formula; space group; case; functional; remark; result; experimental value
monoclinic TiW3; P2/m; uniaxially strained by -1.5% along [001]; PBEsol; -; mean density of states in a window of roughly ±0.2 eV centred on E_F 0.821 states/eV per atom; -
monoclinic InAg7O4; C2/m; -; PBE; doubtful: the average over energy may be far from the value at the Fermi level itself, and can even change the other way; mean density of states in a window of roughly ±0.4 eV centred on E_F 0.088 states/eV per atom; -
cubic PbTiO3; -; -; r²SCAN+rVV10; -; bulk modulus 198 GPa; PbTiO3 (P4mm): bulk modulus 81.56 GPa
gray antimony (Sb); -; uniaxially strained by -0.5% along [11-20]; PBEsol; -; average volume per atom 29.5 Å³/atom; unstrained Sb (R-3m): volume 29.99 Å³/atom (78 K, diffraction)
CePtGa3; I-4m2; -; PBEsol; -; ΔE_f -0.69 eV/atom; -
cubic ordered Mg0.75Zn0.25O; Pm-3m; pressurized to 5 GPa; r²SCAN; -; static k value 11.2; -
monoclinic Sr3Zr3Co2Ni2; Cm; -; PET-OMat-S (machine-learned potential); -; bulk modulus 40 GPa; -
M'-YTaO4; P2/c; pressurized to 10 GPa; MS2; -; hole effective mass (harmonic mean over directions) 1.845 m_e; -
triclinic CaCuV4O12; P-1; -; LDA; -; theoretical bandgap 0.00 eV; -
HfRuTi2O8; P2; on the lattice of HfZrTi2O8; PBE; -; total magnetic moment per atom 0.17 μB/atom; -
trigonal In2GaAlN4; P3m1; -; PBEsol; -; theoretical lowest direct bandgap 0.457 eV; -
cubic TiGeO4; F-43m; pressurized to 1.5 GPa; r²SCAN; -; lowest q = 0 optical phonon frequency ν_opt (minus sign if imaginary) -83.76 cm^-1; -
CdPbO2; -; sheet; PBE+D3; -; conduction-band effective mass 0.76 m_e; -
tetragonal CsO2; I4/mmm; biaxial ε_∥ = -3.6%, (001) plane; PBEsol; -; average volume per atom 20.8 Å³/atom; unstrained CsO2 (I4/mmm): volume 24.55 Å³/atom (diffraction)
tetragonal NdSn2Pb; P4/mmm; -; PET-OMat-S (machine-learned potential); -; average volume per atom 28.3 Å³/atom; -
RhNiAl2; P4/mmm; -; PBEsol; -; "mean density of states in a window of roughly ±0.2 eV centred on E_F 0.418 states/eV per atom; Fermi-surface average of v_F 4.801 10⁵ m/s"; -
FeNiAgPb; P4mm; -; PET-OMat-S (machine-learned potential); -; ΔE_f 0.43 eV/atom; -
BN; -; sheet, +1.2% uniaxial strain along a shortest lattice vector; non-SCC DFTB+LJ (tight binding); without LO-TO splitting; highest-frequency Γ mode without LO–TO splitting 1406 cm^-1; -
half-Heusler ScAuSn; -; uniaxially strained by +1.5% along [001]; CHGNet 0.3.0+D3(BJ) (machine-learned potential); -; "ΔE vs. the undeformed cell 0.112 meV/atom; applied uniaxial stress (σ > 0 for tension) 0.149 GPa"; -
ordered Ge0.5Sn0.5Se2; -; two-dimensional (2D) nanosheet; r²SCAN; -; theoretical lowest direct bandgap 0.643 eV; -
orthorhombic NbTi3O8; Immm; biaxial ε_∥ = -1.5%, (001) plane; GFN1-xTB (tight binding); -; "ΔE vs. the undeformed cell 4.451 meV/atom; mean biaxial stress (tension positive) -5.457 GPa"; -
trigonal W3MoS3Se5; P3m1; biaxial ε_∥ = -3.6%, (0001) plane; CHGNet 0.3.0+D3(BJ) (machine-learned potential); -; "ΔE vs. the undeformed cell 29.87 meV/atom; mean biaxial stress (tension positive) -6.651 GPa"; -
monoclinic Ge2Sb2Te5; Cm; -; r²SCAN; -; "a 13.60 Å; unit cell dimension b 6.083 Å; lattice constant c 9.575 Å; volumetric mass density 5.957 g/cc; avg. NN distance r_NN 2.818 Å; cell angle beta (conventional cell) 133.7 °"; Ge2Sb2Te5 (trigonal, P-3m1): density 6.441 g/cm³ (X-ray density)
rhombohedral InAlO3; R32; -; optB88-vdW; -; theoretical bandgap 2.24 eV; -
trigonal Mg6S5Te; P3m1; -; revPBE; -; ΔE_f -1.31 eV/atom; -
trigonal ordered InSb0.25As0.75; P3m1; biaxial ε_∥ = +0.8%, (0001) plane; PBEsol0; -; theoretical bandgap 0.69 eV; -
TlI-type SnS; -; uniaxially strained by -1.6% along [001]; LDA; doubtful: the gap is so narrow that the bands may be crossed or inverted; theoretical bandgap 0.05 eV; unstrained SnS (orthorhombic distorted rocksalt): band gap 1.1 eV
simple cubic Se; Pm-3m; at 4.5 GPa; HSE06; -; theoretical bandgap 0.00 eV; Se (grey (trigonal), P3121) at ambient pressure: band gap 1.8 eV
CsNaPdI2Br4; I-4m2; at 1.5 GPa; r²SCAN; -; average volume per atom 32.3 Å³/atom; -
trigonal ZnGe2SiO5; P3m1; -; rev-vdW-DF2; -; theoretical bandgap 0.00 eV; -
WSSe; Pm; -3.6% biaxial strain in the (001) plane; r²SCAN+D3(BJ)-ATM; doubtful; "average electronic part of the relative permittivity 10.92; n_∞ (orientational average) 3.305"; -
orthorhombic ZrTa3Si4; Pmm2; -; PBEsol; -; mean density of states in a window of roughly ±0.2 eV centred on E_F 0.449 states/eV per atom; -